Simulation summary

* L12 Fe3Ga [Pm-3m], uniaxial ε_[110] = +2%, ε_⊥ = 0: OFR2 density of states within about 0.2 eV of the Fermi level 0.433 states/eV per atom, mean Fermi velocity 3.009 10⁵ m/s, spin polarisation near the Fermi level -44.47 %, largest spin moment on one atom 2.419 μB, energy relative to the unstrained cell 3.782 meV/atom, uniaxial stress, positive in tension 6.205 GPa; vs experiment: unstrained Fe3Ga (Fm-3m): ordered moment 2.5 μB (for Fe)